First-principles data

Within GGA-PBEsol, KBe4Sb3 (P4/mmm) is found to have a mean atomic volume of 21 Å3/atom.

RbKCl₂F₂ (Cmcm, no. 63) was studied in GGA-PBEsol, where its mean atomic volume equals 23 Å3/atom.

α-cristobalite GeO₂ (P4₁2₁2, no. 92) (+0.75% uniaxial strain parallel to [100]) was studied in HISS, where its mean atomic volume equals 16 Å3/atom. In experiments on unstrained GeO2 (P42/mnm), the volume is 9.26 Å³/atom (diffraction).

Within HSE, Eu2BiSb2 (Immm) is found to have a mean atomic volume of 32 Å3/atom.